## magnesium cadmium chloride (MgCdCl4) (C2/m), nanosheet, 1L nanosheet
PBE+D3 results
E_vac − E_VBM: 7.90 eV

## hafnium trisulfide (P2_1/m)
optB88-vdW results
hole conductivity effective mass (directional harmonic mean): 0.662 mₑ

## CuCrBr4 (P2/m), sheet, 2 layers
optB88-vdW results
N(E) within ~0.2 eV of EF: 0.588 states/eV per atom
spin polarization ratio near the Fermi energy: 87.88 %
maximum local spin moment: 3.076 μB

## barium calcium arsenide (BaCa2As2) (Cmc2_1), (100) facet, 9.3 Å slab
DFT (PBEsol) results
avg. NN distance rNN: 2.898 Å
vertical distance between the film's topmost and bottommost nuclei: 10.03 Å
shortest interatomic distance d_min: 2.786 Å

## Ti2HfCN2 (P3m1), tungsten replacing hafnium, 1 of 4 replaced
vdW-DF2 results
remark: doubtful: it includes the strain energy of another functional's geometry
substitution energy: 2.64 eV

## lithium iodide (Fm-3m), (001) facet, 8.9 Å slab
DFT (PBEsol) results
calculated smallest direct gap: 4.356 eV
expt.: bulk LiI (Fm-3m): band gap = 5.9 eV

## CuAu-ordered Ga2SbAs (P-4m2)
WC results
V/N: 25.7 Å^3/atom

## In5PAs3Sb (R3m)
PET-MAD-S 1.6 (machine-learned potential) results
V/N: 29.1 Å^3/atom

## strontium calcium zinc nitride (Sr3CaZn2N4) (Amm2)
PW91 results
remark: doubtful
hole conductivity effective mass (directional harmonic mean): 0.826 mₑ

## α-GeSe (Pnma)
rev-vdW-DF2 results
V/N: 23.6 Å^3/atom
expt.: volume = 22.91 Å³/atom (diffraction)

## Al2NP (P3m1), (11-20) facet, 8.7 Å slab
r2SCAN+rVV10 results
E_vac − E_VBM: 5.23 eV

## beryllium cobalt gallium germanide (Be2Co4GaGe) (R-3m), (11-20) facet, 3.8 Å slab
DFT (PBE) results
N(E) within ~0.2 eV of EF: 1.539 states/eV per atom

## iron nickel oxide (Fe2NiO3) (I4/mmm), (001) facet, 6.5 Å slab
DFT (PBE) results
remark: doubtful
N(E) within ~0.2 eV of EF: 0.853 states/eV per atom

## beta-molybdenum disilicide
DFT (r2SCAN) results
cell length a: 4.586 Å
unit-cell parameter c: 6.580 Å
expt.: a = 4.64 Å

## lead cadmium telluride (PbCdTe2) (R-3m), (11-20) facet, 4.4 Å slab
DFT (PBEsol) results
E_vac − E_VBM: 4.92 eV

## WSTe (R3m), nanosheet, 4-layer
PBE+D3(BJ) results
remark: doubtful
work function: 5.68 eV